{"formula": "orthorhombic La2ZrTiO7", "sg": "Imma, no. 74", "xc": "HSE", "calculated largest gap near EF [eV]": 4.713, "calculated energy separation between the highest filled and lowest empty states [eV]": 4.713}
{"formula": "trigonal Hf2ZrSiC4", "sg": "P3m1, no. 156", "case": "B(Si) center, 1 out of 4", "xc": "optB86b-vdW", "remark": "doubtful", "calculated largest gap near EF [eV]": 0.346}
{"formula": "monoclinic Sc3In3Ga2N8", "sg": "Cm, no. 8", "case": "In(Ga)^× center (6-fold site), periodic cell with 48 atoms", "xc": "r²SCAN", "calculated largest gap near EF [eV]": 1.709, "calculated energy separation between the highest filled and lowest empty states [eV]": 1.709}
{"formula": "wurtzite zinc monosulfide", "sg": "P6_3mc, no. 186", "xc": "HSE12s", "calculated largest gap near EF [eV]": 3.516, "calculated energy separation between the highest filled and lowest empty states [eV]": 3.516, "lab value": "band gap = 3.91 eV (2H, 2 K, gap at Gamma)"}
{"formula": "ZrSe2I2", "case": "Hf substituting for Zr in a sheet, 25% Hf", "xc": "HSE12s", "calculated largest gap near EF [eV]": 2.172, "calculated energy separation between the highest filled and lowest empty states [eV]": 2.172}
{"formula": "monoclinic Cs3RbCd2Pb2", "sg": "Pm, no. 6", "case": "Tl(Pb) center (site 2 of 2), 1 out of 8", "xc": "HSE", "calculated largest gap near EF [eV]": 0.371, "calculated energy separation between the highest filled and lowest empty states [eV]": 0.371, "total spin magnetic moment of the cell [Bohr magnetons]": 1, "max. atomic spin moment ms [Bohr magnetons]": 0.128}
{"formula": "rhombohedral Sb2Se2Te", "sg": "R3m, no. 160", "case": "Pb(Sb) center (next to 6 Se), 1 out of 14", "xc": "HSE06+D3(BJ)", "calculated largest gap near EF [eV]": 0.622, "calculated energy separation between the highest filled and lowest empty states [eV]": 0.000}
{"formula": "monoclinic RbCuO2", "sg": "C2/c, no. 15", "xc": "HSE", "calculated largest gap near EF [eV]": 3.004, "calculated energy separation between the highest filled and lowest empty states [eV]": 3.004}
{"formula": "monoclinic RbZnInAs2", "sg": "C2/m, no. 12", "xc": "GGA-PBEsol", "calculated largest gap near EF [eV]": 0.373, "calculated energy separation between the highest filled and lowest empty states [eV]": 0.373}
{"formula": "LuAlO3", "sg": "Imma", "case": "neutral Lu vacancy, 40-atom cell", "xc": "DSH", "calculated largest gap near EF [eV]": 3.874, "calculated energy separation between the highest filled and lowest empty states [eV]": 1.412, "total spin magnetic moment of the cell [Bohr magnetons]": 3, "max. atomic spin moment ms [Bohr magnetons]": 0.827}
{"formula": "wurtzite cadmium(II) telluride", "case": "Ge(Te) center, x_Ge = 12.5%", "xc": "HSE", "calculated largest gap near EF [eV]": 0.920, "calculated energy separation between the highest filled and lowest empty states [eV]": 0.000, "lab value": "CdTe (P63mc): band gap = 1.47 eV (film, UV-Vis absorption)"}
{"formula": "kesterite Cu2ZnGeS4", "sg": "I-4", "case": "In substituting for Ge, 1 in 4", "xc": "TASK", "calculated largest gap near EF [eV]": 1.295, "calculated energy separation between the highest filled and lowest empty states [eV]": 0.000, "lab value": "undoped Cu2ZnGeS4 (I-4): band gap = 2.11 eV (10 K, optical transmission)"}
{"formula": "trigonal Hf2ZrS4Se2", "sg": "P-3m1, no. 164", "case": "Zr(Hf)^× center, periodic cell with 36 atoms", "xc": "M05-2X", "calculated largest gap near EF [eV]": 3.213, "calculated energy separation between the highest filled and lowest empty states [eV]": 3.213}
{"formula": "monoclinic thallous molybdate (Tl2MoO4)", "sg": "C2, no. 5", "case": "W(Mo) center, 1 out of 4", "xc": "HSE", "calculated largest gap near EF [eV]": 4.457, "calculated energy separation between the highest filled and lowest empty states [eV]": 4.457}
{"formula": "monoclinic InAlPSb", "sg": "Cc, no. 9", "xc": "DD-r2SCANH", "calculated largest gap near EF [eV]": 1.823, "calculated energy separation between the highest filled and lowest empty states [eV]": 1.823}
{"formula": "monoclinic RbKFe2Se4", "sg": "C2, no. 5", "case": "Ni(Fe) center (site 2 of 2), 1 out of 8", "xc": "TPSSh", "calculated largest gap near EF [eV]": 1.070, "calculated energy separation between the highest filled and lowest empty states [eV]": 1.070, "total spin magnetic moment of the cell [Bohr magnetons]": 2, "max. atomic spin moment ms [Bohr magnetons]": 3.441}
{"formula": "orthorhombic In3Ga5P8", "sg": "Pmm2, no. 25", "xc": "HSE", "calculated largest gap near EF [eV]": 1.966, "calculated energy separation between the highest filled and lowest empty states [eV]": 1.966}
{"formula": "monoclinic NaVO2F2", "sg": "P2_1, no. 4", "case": "Ti(V) center, 1 out of 4", "xc": "DD-RSH-CAM", "calculated largest gap near EF [eV]": 6.288, "calculated energy separation between the highest filled and lowest empty states [eV]": 6.288, "total spin magnetic moment of the cell [Bohr magnetons]": 1, "max. atomic spin moment ms [Bohr magnetons]": 0.855}
{"formula": "chalcopyrite copper gallium ditelluride", "case": "As(Cu) center, 1 out of 8", "xc": "HSE", "calculated largest gap near EF [eV]": 1.138, "calculated energy separation between the highest filled and lowest empty states [eV]": 1.138, "lab value": "undoped CuGaTe2 (chalcopyrite, I-42d): band gap = 1.23 eV"}
{"formula": "monoclinic Ge8S3Se5", "sg": "Pm, no. 6", "case": "As(S) center (site 2 of 3), 1 out of 6", "xc": "HSE", "calculated largest gap near EF [eV]": 0.728, "calculated energy separation between the highest filled and lowest empty states [eV]": 0.000}
{"formula": "monoclinic TeSeO4", "sg": "Cc, no. 9", "case": "Ti(Se) center, 1 out of 4", "xc": "HSE", "calculated largest gap near EF [eV]": 4.146, "calculated energy separation between the highest filled and lowest empty states [eV]": 4.146}
{"formula": "MgCu2SiS4", "sg": "Pmn21", "case": "Pd substituting for Cu, 1 in 8", "xc": "GGA-PBEsol", "calculated largest gap near EF [eV]": 1.502, "calculated energy separation between the highest filled and lowest empty states [eV]": 0.000, "lab value": "undoped MgCu2SiS4 (orthorhombic, Pmn21): band gap = 3.2 eV"}
{"formula": "rhombohedral In4Te2SeS", "sg": "R3m, no. 160", "xc": "r2SCANh", "calculated largest gap near EF [eV]": 1.024, "calculated energy separation between the highest filled and lowest empty states [eV]": 1.024}
{"formula": "YSc5Ga2N8", "sg": "Cm", "xc": "HSE", "calculated largest gap near EF [eV]": 1.630, "calculated energy separation between the highest filled and lowest empty states [eV]": 1.630}
{"formula": "tetragonal Na2HgSe2", "sg": "I4/mmm, no. 139", "xc": "HSE", "calculated largest gap near EF [eV]": 1.984, "calculated energy separation between the highest filled and lowest empty states [eV]": 1.984}
{"formula": "tetragonal Cs3CdCl5", "sg": "I4/mcm, no. 140", "case": "V(Cs)^× center (8-fold site), periodic cell with 36 atoms", "xc": "HSE", "calculated largest gap near EF [eV]": 4.071, "total spin magnetic moment of the cell [Bohr magnetons]": 1, "max. atomic spin moment ms [Bohr magnetons]": 0.347}
{"formula": "rhombohedral Ga4P3As", "sg": "R3m, no. 160", "xc": "GW (G0W0@r2SCAN)", "calculated largest gap near EF [eV]": 1.806, "calculated energy separation between the highest filled and lowest empty states [eV]": 1.806, "lab value": "GaP0.75As0.25 (alloy, F-43m): band gap = 2.12 eV (300 K, indirect, single-crystal epitaxial film, optical measurement)"}
{"formula": "trigonal Mg2Cd3HgTe6", "sg": "P3m1, no. 156", "xc": "r²SCAN", "calculated largest gap near EF [eV]": 0.891, "calculated energy separation between the highest filled and lowest empty states [eV]": 0.891}
{"formula": "HgZn5Se2Te4", "sg": "P3", "xc": "HSE", "calculated largest gap near EF [eV]": 1.427, "calculated energy separation between the highest filled and lowest empty states [eV]": 1.427}
{"formula": "SrAc2S2H4", "sg": "I4/mmm", "case": "neutral S interstitial, 45-atom cell", "xc": "r2SCAN+SOC", "calculated largest gap near EF [eV]": 1.992, "calculated energy separation between the highest filled and lowest empty states [eV]": 1.992}
{"formula": "zinc blende boron nitride", "case": "Co(B) center, x_Co = 6.25%", "xc": "HSE", "remark": "doubtful", "calculated largest gap near EF [eV]": 2.712, "lab value": "undoped BN (cubic (zincblende), F-43m): band gap = 6.0 eV (indirect)"}
{"formula": "cubic lanthanum zirconium oxide (La2Zr2O7)", "sg": "Fd-3m, no. 227", "case": "Au(Zr) center, 1 out of 8", "xc": "r2SCAN+D3(BJ)-ATM", "calculated largest gap near EF [eV]": 1.638, "calculated energy separation between the highest filled and lowest empty states [eV]": 0.662}